Crystal & Symmetry & System & Theory & Remark & Result & experimental value \\
\hline
LiAlSe2 & I-42d & [100] axis strained by -2.4%, remaining dimensions unchanged & SCAN & - & computed bandgap 3.49 eV & unstrained LiAlSe2 (Pna21): band gap = 3.6 eV (powder, optical band gap) \\
Y4As3 & R-3m & P = 4 GPa & GGA-PBEsol & - & volume per atom 24.3 A^3/atom & - \\
C30H12O4 & P-1 & P = 6 GPa & non-SCC DFTB+LJ (tight binding) & doubtful & reciprocal of the direction-averaged inverse hole effective mass 2.635 m0 & - \\
SrLiSn & P-6m2 & - & HSE06 & - & density of states within about 0.2 eV of the Fermi energy 0.196 states/eV per atom & - \\
Ca8Pd5AuZn2 & Fmm2 & ordering with Fmm2 symmetry, 50% of pairs unlike & SevenNet-l3i5 (machine-learned potential) & - & E_rel (reference: Fmm2 ordering, 33% unlike pairs) 10.43 meV/atom & - \\
Hf3N4 & Pnma & - & GGA-PBEsol & doubtful & lattice parameter along the a axis 9.691 angstrom & - \\
Y3PdNiCuSi3 & P-6 & - & CHGNet 0.3.0 (machine-learned potential) & - & volume per atom 18.0 A^3/atom & - \\
AuRhGeS4 & Imma & - & MACE-MPA-0 (machine-learned potential) & - & volume per atom 19.3 A^3/atom & - \\
Sm2ZnSi & P4/mmm & - & GGA-PBEsol & - & E_f -0.42 eV per atom & - \\
Hg2ZnSeTe2 & P3m1 & P = 4 GPa & GGA-PBEsol & doubtful & optical extinction coefficient at a wavelength of 589 nm 1.305 & - \\
delta-Pd2Al3 & P-3m1 & [0001], [11-20] shear strain component = +3.38% & r²SCAN & - & density of states within about 0.2 eV of the Fermi energy 0.214 states/eV per atom; energy relative to the unstrained structure 3.953 meV/atom; σ_shear 2.385 GPa & - \\
Ti3Pt4Bi4 & I-42m & - & WC & - & reciprocal of the direction-averaged inverse hole effective mass 0.572 m0 & - \\
Pt2RhCoAl4 & Cmmm & - & r²SCAN & - & mass density 10.24 g/cm3; average distance from each atom to its closest neighbor 2.580 angstrom; lattice parameter along the a axis 6.693 angstrom; b-axis length 8.014 angstrom; c lattice constant 3.991 angstrom; ⟨d⟩ from the Rh site to its 12 NNs 2.697 angstrom & - \\
Y2Li2In & P4/mbm & constrained to the Y2Cu2In lattice & HSE06 & - & computed bandgap 0.00 eV & - \\
TaCr3S8 & R-3m & spins up-up-down & HSE06 & - & magnetization M 0.20 Bohr magnetons per atom & - \\
Co2PtCu & P4mm & - & GGA-PBEsol & without LO-TO splitting & highest optical phonon frequency at Γ 274 cm⁻¹ & - \\
GaBN2 & P-6m2 & P = 2 GPa & TASK & - & computed bandgap 2.10 eV & - \\
413 MAX phase Ti4AlN3 & - & biaxially strained by +1% in the (10-10) plane & optPBE-vdW & - & volume per atom 11.6 A^3/atom & unstrained Ti4AlN3 (P63/mmc): volume = 11.33 Å³/atom (diffraction) \\
VPd3 & Pm-3m & uniaxially strained by +1.5% along [001] & WC & - & density of states within about 0.2 eV of the Fermi energy 1.213 states/eV per atom; DOS spin polarization near EF 87.59 %; maximum site-projected spin moment 1.320 Bohr magnetons & - \\
C6H12N2PdS4 & P-1 & P = 3 GPa & HSE06+D3 & - & maximum first-shell bond length around palladium 2.323 angstrom; change in cell volume -15.21 % & - \\
La3Cu3Bi4 & I-43d & +2% uniaxial strain along [110], other dimensions held & r²SCAN & - & energy relative to the unstrained structure 3.551 meV/atom; uniaxial tensile stress (negative in compression) 2.312 GPa & - \\
InGa7Se7S & P3m1 & +2% biaxial strain in the (0001) plane & rev-vdW-DF2 & - & energy relative to the unstrained structure 5.847 meV/atom; average in-plane stress (tensile positive) 1.896 GPa & - \\
beta-UCdO4 & - & uniaxially strained by +0.8% along [001] & r²SCAN & - & volume per atom 14.3 A^3/atom & unstrained UCdO4 (Cmmm): volume = 14.09 Å³/atom (diffraction) \\
Co2Rh3Pt2 & C2/m & - & GGA-PBEsol & - & E_f -0.01 eV per atom & - \\